formula; symmetry; system; method; volume [Å³ per atom]; observed
molybdenum germanide (MoGe); P-6m2; -; DFT-LDA; 15.2; -
NiAs-type SnCu; -; -; PET-MAD-S 1.6 (machine-learned potential); 18.8; volume = 19.33 Å³/atom (diffraction)
rhombohedral LaOF; R-3m; -; DFT (PBEsol); 15.6; volume = 15.96 Å³/atom (diffraction)
Ge2SiC; P-4m2; uniaxial [001] strain of -2%; r2SCAN meta-GGA; 16.2; -
zirconium tantalum nitride (ZrTaN2); P-6m2; -; r2SCAN meta-GGA; 11.2; -
Rh-Cu-Al compound RhCuAl; F-43m; -; SevenNet-0 (machine-learned potential); 15.4; -
rutile tin dioxide; -; TiO2 (rutile) type input geometry; DFT (PBEsol); 12.2; volume = 11.91 Å³/atom (diffraction)
NiMo; Pm-3m; -; SevenNet-l3i5 (machine-learned potential); 13.5; -
Ti-W-Al compound TiWAl6; P4/mmm; -; DFT (PBEsol); 15.1; -
sodium lithium selenide (NaLi7Se4); P-43m; -; PET-OMat-S (machine-learned potential); 19.2; -
hcp Li; P63/mmc; -3% uniaxial strain along [0001]; revPBE+D3(BJ); 17.0; unstrained Li (P63/mmc): volume = 21.34 Å³/atom (78 K, diffraction)
CaC2; I4/mmm; -; DFT (PBEsol); 15.4; CaC2 (P-1): volume = 16.32 Å³/atom (diffraction)
MgZnO2; R-3m; +1.5% biaxial strain in the (0001) plane; r2SCAN+D3(BJ); 9.6; -
silicon; -; under 1.5 GPa; SCC-DFTB (tight binding); 20.0; Si (Fd-3m) at ambient pressure: volume = 20.02 Å³/atom (300 K, diffraction)
sodium magnesium arsenide (NaMgAs); P4/nmm; +2% isotropic strain within the (001) plane; DFT (PBEsol); 23.3; unstrained NaMgAs (P4/nmm): volume = 23.26 Å³/atom (diffraction)
B2 LuCd; -; -; DFT-LDA; 22.4; -
antifluorite sodium sulphide; Fm-3m; -; DFT (PBEsol); 23.0; volume = 23.39 Å³/atom (diffraction)
platinum antimonide (Pt7Sb); Fm-3m; -; DFT (PBEsol); 15.7; -
CaCdC2O6; R-3; -; DFT (PBE); 12.3; -
Li-Ga compound LiGa2; Fm-3m; -; r2SCAN meta-GGA; 17.1; -
Ga2AlP2As; I-4m2; -; PET-OMAD-S (machine-learned potential); 21.1; -
lead silicide (Pb2Si); Fm-3m; -; r2SCAN meta-GGA; 29.5; -
Li-Cu compound LiCu2; P6/mmm; -; r2SCAN meta-GGA; 12.3; -
2H-SiGe; -; -0.8% isotropic strain within the (0001) plane; r2SCAN meta-GGA; 21.0; -